DFT results

At the GGA-PBE level, wurtzite zinc sulfide shows a volume of 20.2 Å³ per atom. Experimentally, ZnS (P63mc) has a volume of 19.81 Å³/atom (diffraction).
According to EAM (force field), Fe5Co4Pd [P4/mmm, #123] (remark: doubtful: it relaxed to a cell whose proportions differ from the given one's by over 8%) has an elastic constant C44 of 118.9 GPa, a Poisson's ratio (Hill average) of 0.347, a longitudinal speed of sound in a polycrystal of 5.483 km/s, a transverse speed of sound in a polycrystal of 2.653 km/s and an elastic Debye temperature of 390.9 K.